Computed values

compound & symmetry & system & functional & theoretical band gap [eV] & expt. \\
\hline
ordered Hf0.5Ti0.5O2 & I4_1/amd & - & DFT-HSE06 & 5.26 & Hf0.5Ti0.5O2 (orthorhombic, Pbcn): optical gap = 3.42 eV (nanostructure, nanocrystalline sputtered film, allowed indirect transition, optical transmission) \\
RhTe2 & Pa-3 & - & DFT-PBEsol & 0.00 & band gap = 0 eV (a metal, no gap) \\
cubic perovskite MgKF3 & - & on the lattice of RbMgF3 & HSE06@PBE & 9.10 & - \\
ordered MoAs0.5P0.5 & P-6m2 & - & WC & 0.00 & - \\